Compound, Space group, Case, Functional, Calculated smallest direct gap [eV], measured
KBrCl₂, R3̄m, +1.5% shear strain between [1-100] and [0001], r2SCAN, 2.917, -
lithium tetraselenophosphate (Li₃PSe₄), Pmn2₁, at 6 GPa, evGW0@r2SCAN, 3.609, -
titanium nitride bromide (TiNBr), R3̄m, -, LDA (VWN), 1.120, -
ordered Mg₀.₂₅Zn₀.₇₅O, P4̄3m, -, HISS, 4.017, "Mg0.25Zn0.75O (alloy, wurtzite, P63mc): band gap 3.8 eV (film, 300 K, optical absorption)"
Ti₂ZrS₄Se₂, P3m1, on the lattice of Hf2ZrS4Se2, HSE06+D3(BJ), 0.838, -
Li2AlIrO4, P2/m, "+2% biaxial strain in the (100) plane, other dimensions held", r2SCAN, 2.222, -
TiFeTe, F-43m, -, B3LYP, 2.954, -
HfAuIn, F4̄3m, -, r2SCAN, 1.036, -
CsHSe, P2₁/m, -, EV93, 3.330, -
LaAlTa₂O₈, Cmmm, -, PBEsol0, 4.994, -
Ca₃SnF₂, Cmcm, -, LDA, 1.041, -
TiSi₂C₃, P6₃mc, -, ωB97X, 6.846, -